Calculated properties

PET-OMat-S (machine-learned potential) predicts that HgCd2S2Se [P3m1] (-2.4% biaxial strain in the (0001) plane) has an average volume per atom of 26.9 Å^3/atom. GGA-PBE gives CuZnH3 [Pm-3m] an average volume per atom of 8.8 Å^3/atom. MACE-MPA-0 (machine-learned potential) gives BaSrRu2O6 [Amm2] (-1.5% biaxial strain in the (100) plane) an average volume per atom of 13.0 Å^3/atom. GGA-PBE gives Ti3Zn [Pmm2] an average volume per atom of 16.5 Å^3/atom. SCAN gives hcp cadmium [P6_3/mmc] (at 2 GPa) an average volume per atom of 20.6 Å^3/atom. As measured, Cd (P63/mmc) at ambient pressure has a volume of 21.59 Å³/atom (diffraction). r2SCAN+rVV10 predicts that CdMg4O5 [I-4m2] (+1.6% biaxial strain in the (001) plane) has an average volume per atom of 12.6 Å^3/atom. PBE+U predicts that Rb2AgMn3F12 [R-3m] has an average volume per atom of 16.5 Å^3/atom. MACE-MPA-0+D3(BJ) (machine-learned potential) predicts that RuNiSi2 [P21] (+0.8% uniaxial strain along [001]) has an average volume per atom of 11.8 Å^3/atom.